Simulation summary

| compound | space group | case | lab value | method | remark | result |
|---|---|---|---|---|---|---|
| PtSe | R3m | - | - | TM | doubtful | density of states within about 0.2 eV of the Fermi level 0.449 states/eV per atom |
| Cu3Au-type Ni3Mn | - | ε_[110] = +1%, uniaxial | unstrained Ni3Mn (Pm-3m): ordered moment 3.5 μB (for Mn, neutron diffraction) | PBEsol | - | density of states within about 0.2 eV of the Fermi level 1.133 states/eV per atom; mean Fermi velocity 2.388 10⁵ m/s; spin polarisation near the Fermi level 13.73 %; largest spin moment on one atom 3.063 μB; energy relative to the unstrained cell 0.901 meV/atom; uniaxial stress, positive in tension 2.674 GPa |
| GeSi7C2 | R3m | -2% biaxial strain in the (0001) plane | - | AM05 | - | density of states within about 0.2 eV of the Fermi level 0.156 states/eV per atom |
| Sn2HfSe6 | R-3 | ε_[11-20] = +3.6%, uniaxial | - | rev-vdW-DF2 | - | density of states within about 0.2 eV of the Fermi level 0.331 states/eV per atom; energy relative to the unstrained cell 7.568 meV/atom; uniaxial stress, positive in tension 2.349 GPa |
| WTiHfN3 | I4mm | - | - | sX-LDA | doubtful | density of states within about 0.2 eV of the Fermi level 0.231 states/eV per atom |
| BaLaRuO4 | I4mm | - | - | optB88-vdW | - | density of states within about 0.2 eV of the Fermi level 0.456 states/eV per atom; spin polarisation near the Fermi level -31.85 %; largest spin moment on one atom 0.452 μB |
| Cu4RhFe | Amm2 | - | - | vdW-DF-C09 | - | density of states within about 0.2 eV of the Fermi level 0.631 states/eV per atom; spin polarisation near the Fermi level -44.59 %; largest spin moment on one atom 2.807 μB |
| AgAu3La2 | Pmm2 | - | - | vdW-DF-C09 | - | density of states within about 0.2 eV of the Fermi level 0.769 states/eV per atom |
| L12 Ni3Ge | - | ε_[111] = +1.6%, uniaxial | - | r2SCAN-L | - | density of states within about 0.2 eV of the Fermi level 0.623 states/eV per atom; mean Fermi velocity 1.428 10⁵ m/s; energy relative to the unstrained cell 2.417 meV/atom; uniaxial stress, positive in tension 4.247 GPa |
| CuTaGeSi | P4/nmm | constrained to the HfCuGeSi lattice | - | LDA | - | density of states within about 0.2 eV of the Fermi level 0.238 states/eV per atom |
| PbGeTe4 | I422 | +0.5% biaxial strain in the (001) plane | - | HSE06 | - | density of states within about 0.2 eV of the Fermi level 0.085 states/eV per atom; energy relative to the unstrained cell 0.433 meV/atom; mean in-plane stress, positive in tension 0.459 GPa |
| AgAuPtY | I-4m2 | ε_[001] = +0.5%, uniaxial | - | PBEsol | - | density of states within about 0.2 eV of the Fermi level 0.341 states/eV per atom; mean Fermi velocity 5.955 10⁵ m/s; energy relative to the unstrained cell 0.130 meV/atom; uniaxial stress, positive in tension 0.594 GPa |
| SrGe2Bi | P4/mmm | - | - | vdW-DF3-opt1 | - | density of states within about 0.2 eV of the Fermi level 0.581 states/eV per atom |
| V2CP MAX phase | P63/mmc | - | - | LDA | - | density of states within about 0.2 eV of the Fermi level 0.438 states/eV per atom |
| LiRu3Si2 | P4/mmm | - | - | SCAN | - | density of states within about 0.2 eV of the Fermi level 0.659 states/eV per atom |
| SnRhCa | P4/nmm | - | - | LDA | - | density of states within about 0.2 eV of the Fermi level 0.705 states/eV per atom |
| HfAs | P4/nmm | - | - | MS1 | - | density of states within about 0.2 eV of the Fermi level 0.414 states/eV per atom; mean Fermi velocity 6.609 10⁵ m/s |
| GaZnScHf | I-4m2 | constrained to the HfTiZnGa lattice | - | WC | - | density of states within about 0.2 eV of the Fermi level 0.724 states/eV per atom; mean Fermi velocity 3.558 10⁵ m/s |
| Ca2ZnAuN | P4/mmm | - | - | r2SCAN+rVV10 | - | density of states within about 0.2 eV of the Fermi level 0.494 states/eV per atom |
| Ta5Al | Cmmm | - | - | PBEsol | - | density of states within about 0.2 eV of the Fermi level 0.924 states/eV per atom; shear modulus (Hill average) 63.10 GPa; Young's modulus (Hill average) 170.6 GPa; Drude plasma energy (mean over directions) 4.524 eV; resistivity times mean free path, ρλ (mean over directions) 9.734 10⁻¹⁶ Ω m²; Poisson's ratio (Hill average) 0.352 |
| W5Mo3 | Pm | - | - | LDA | - | density of states within about 0.2 eV of the Fermi level 0.468 states/eV per atom |
| AgBaN2 | P4/mmm | - | - | PBEsol | - | density of states within about 0.2 eV of the Fermi level 1.047 states/eV per atom; mean Fermi velocity 3.073 10⁵ m/s; shear modulus (Hill average) 28.73 GPa; Young's modulus (Hill average) 77.39 GPa; elastic constant C11 181.9 GPa; elastic constant C12 98.36 GPa |
| A15 Mo3Pt | Pm-3n | - | - | WC | doubtful: the average over energy may be far from the value at the Fermi level itself, and can even change the other way | density of states within about 0.2 eV of the Fermi level 1.059 states/eV per atom |
| Zr3IrCuNiAl3 | P-6 | - | - | WC | - | density of states within about 0.2 eV of the Fermi level 0.378 states/eV per atom |
| PdPtLa2P2 | P-6m2 | - | - | PBEsol | - | density of states within about 0.2 eV of the Fermi level 0.361 states/eV per atom |
| La2YMg | Pmmm | - | - | r2SCAN+SOC | - | density of states within about 0.2 eV of the Fermi level 1.186 states/eV per atom; mean Fermi velocity 2.510 10⁵ m/s |
| Sr2Cu2In | Immm | - | - | LDA | - | density of states within about 0.2 eV of the Fermi level 0.568 states/eV per atom; Drude plasma energy (mean over directions) 3.960 eV; resistivity times mean free path, ρλ (mean over directions) 18.24 10⁻¹⁶ Ω m² |
| Ni2C | I4/mcm | - | - | AM05 | - | density of states within about 0.2 eV of the Fermi level 0.419 states/eV per atom |
| Ga6AuLa | P4/mmm | (100) biaxial strain, ε = +1% | - | HSE06 | - | density of states within about 0.2 eV of the Fermi level 0.189 states/eV per atom; energy relative to the unstrained cell 1.499 meV/atom; mean in-plane stress, positive in tension 1.272 GPa |
| IrCrTe | Cmcm | sheared by +3.6% between the [010] and [001] axes | - | rVV10 | - | density of states within about 0.2 eV of the Fermi level 0.433 states/eV per atom; energy relative to the unstrained cell 2.396 meV/atom; shear stress 1.016 GPa |
| SnZn2AuCa | I4mm | - | - | LDA | - | density of states within about 0.2 eV of the Fermi level 0.424 states/eV per atom |
| RhTe5 | Cmmm | at a pressure of 1.5 GPa | - | LDA | - | density of states within about 0.2 eV of the Fermi level 0.481 states/eV per atom |